Computed values

In the lab, PbF2 (Fm-3m) shows a highest zone-centre phonon of 257 cm⁻¹ (300 K, Raman scattering). When PbF2 (lead fluoride) [Fm-3m, cubic] is calculated with GGA-PBEsol (remark: without LO-TO splitting), the ω_max(Γ) is 251 cm^-1. Experimentally, unstrained GaP (zincblende, F-43m) has a highest zone-centre phonon of 365 cm⁻¹ (quoted experimental phonon frequency). We ran DFT-LDA on GaP (gallium phosphide) (on the lattice of GaAs) (remark: without LO-TO splitting) and found that its ω_max(Γ) is 317 cm^-1. We ran PET-OMat-S (machine-learned potential) on Cu2GeMgTe4 [I-4, tetragonal] (remark: without LO-TO splitting) and found that its ω_max(Γ) is 254 cm^-1. We ran GGA-PBE on cubic perovskite strontium stannate (-1% uniaxial strain along [001]) (remark: without LO-TO splitting) and found that its ω_max(Γ) is 690 cm^-1. When NiPbC (nickel lead carbide) [F-43m, cubic] is calculated with GGA-PBEsol (remark: without LO-TO splitting), the ω_max(Γ) is 212 cm^-1. When Janus SSeSn (at 2 GPa) is calculated with PBE+D3(BJ) (remark: without LO-TO splitting), the ω_max(Γ) is 310 cm^-1. We ran PET-OMat-S (machine-learned potential) on a freestanding sheet of ordered Hf0.5Zr0.5NI (remark: without LO-TO splitting) and found that its ω_max(Γ) is 639 cm^-1. When the Ac-Zn-Sn compound Ac2ZnSn [Fm-3m, cubic] is calculated with MACE-MPA-0 (machine-learned potential) (remark: without LO-TO splitting), the ω_max(Γ) is 101 cm^-1. When the Cu-Au-In compound Cu2AuIn [F-43m, cubic] is calculated with GGA-PBEsol (remark: without LO-TO splitting), the ω_max(Γ) is 167 cm^-1. We ran GGA-PBE on GaSb4Se10V [Cm, monoclinic] (remark: without LO-TO splitting) and found that its ω_max(Γ) is 348 cm^-1. When GeIrRuSi [P4mm, tetragonal] (+0.5% biaxial strain in the (001) plane) is calculated with GGA-PBEsol (remark: without LO-TO splitting), the ω_max(Γ) is 391 cm^-1. When BaSr2Hf3O9 [P-3m1] is calculated with MACE-MPA-0 (machine-learned potential) (remark: without LO-TO splitting), the ω_max(Γ) is 790 cm^-1. When AlTaO4 (aluminum tantalate) [Pc, monoclinic] is calculated with DFT-LDA (remark: without LO-TO splitting), the ω_max(Γ) is 872 cm^-1. When Pb3Hg2Te5 [C2/m] is calculated with MACE-MPA-0 (machine-learned potential) (remark: without LO-TO splitting), the ω_max(Γ) is 97 cm^-1. When YIn2N3 (yttrium indium nitride) [P-3m1, trigonal] is calculated with WC (remark: without LO-TO splitting), the ω_max(Γ) is 564 cm^-1. When Lu2CH2 [I-4m2] is calculated with GGA-PBEsol (remark: without LO-TO splitting), the ω_max(Γ) is 1649 cm^-1. We ran GGA-PBE on ordered ZnS0.5Se0.5 [P-4m2, tetragonal] (remark: without LO-TO splitting) and found that its ω_max(Γ) is 270 cm^-1. When Bi4ClO4P [C2/m, monoclinic] is calculated with MACE-MPA-0 (machine-learned potential) (remark: without LO-TO splitting), the ω_max(Γ) is 494 cm^-1. In experiments on unstrained TiO2 (anatase, I41/amd), the highest zone-centre phonon is 639 cm⁻¹ (powder, Raman). When anatase titanium dioxide (-2.25% uniaxial strain along [001], other dimensions held) is calculated with GFN1-xTB (tight binding) (remark: without LO-TO splitting), the ω_max(Γ) is 546 cm^-1. When MoSi2-type AlAu2 (at 16 GPa) is calculated with SevenNet-0 (machine-learned potential) (remark: without LO-TO splitting), the ω_max(Γ) is 232 cm^-1. When Mg3Pd3As4 (magnesium palladium arsenide) [P-43m, cubic] is calculated with MACE-MPA-0 (machine-learned potential) (remark: without LO-TO splitting), the ω_max(Γ) is 232 cm^-1. When RbIn3Se2 (rubidium indium selenide) [P6/mmm, hexagonal] is calculated with r2SCAN meta-GGA (remark: without LO-TO splitting), the ω_max(Γ) is 141 cm^-1. When Al2BaMg3Nb2O12 [I4mm, tetragonal] is calculated with GGA-PBEsol (remark: without LO-TO splitting), the ω_max(Γ) is 942 cm^-1. When unstrained SnO2 (rutile (cassiterite), P42/mnm) is measured, the highest zone-centre phonon is 773 cm⁻¹ (Raman). We ran GGA-PBEsol on anatase-type tin dioxide [I4_1/amd, tetragonal] (on the lattice of ZrO2) (remark: without LO-TO splitting) and found that its ω_max(Γ) is 732 cm^-1. We ran SevenNet-l3i5 (machine-learned potential) on VWO5 (vanadium tungsten oxide) [Cc, monoclinic] (remark: without LO-TO splitting) and found that its ω_max(Γ) is 948 cm^-1. In the lab, unstrained SiC (3-layer polytype, F-43m) shows a highest zone-centre phonon of 795 cm⁻¹ (Raman). When 4H-SiC [P63mc] (+4.5% biaxial strain in the (0001) plane, other dimensions held) is calculated with GGA-PBE (remark: without LO-TO splitting), the ω_max(Γ) is 847 cm^-1. When Pb2Bi2Se5 (lead bismuth selenide) [P-3m1, trigonal] is calculated with rev-vdW-DF2 (remark: without LO-TO splitting), the ω_max(Γ) is 165 cm^-1. We ran MACE-MPA-0 (machine-learned potential) on ordered CdSn0.5Si0.25Ge0.25O3 [R-3, rhombohedral] (remark: without LO-TO splitting) and found that its ω_max(Γ) is 717 cm^-1. When AlB2-type yttrium diboride is calculated with PET-MAD-S 1.6 (machine-learned potential) (remark: without LO-TO splitting), the ω_max(Γ) is 584 cm^-1. Experiment gives unstrained KF (Fm-3m) a highest zone-centre phonon of 185.8 cm⁻¹. We ran MACE-MPA-0 (machine-learned potential) on B1 potassium fluoride (+1.6% biaxial strain in the (001) plane) (remark: without LO-TO splitting) and found that its ω_max(Γ) is 177 cm^-1. We ran PET-OMat-S (machine-learned potential) on the Ti-Cu-Al compound TiCu2Al [P4mm, tetragonal] (remark: without LO-TO splitting) and found that its ω_max(Γ) is 296 cm^-1. We ran optB88-vdW on ordered Ga0.5Al0.5As0.5Sb0.5 [Pmm2, orthorhombic] (remark: without LO-TO splitting) and found that its ω_max(Γ) is 333 cm^-1.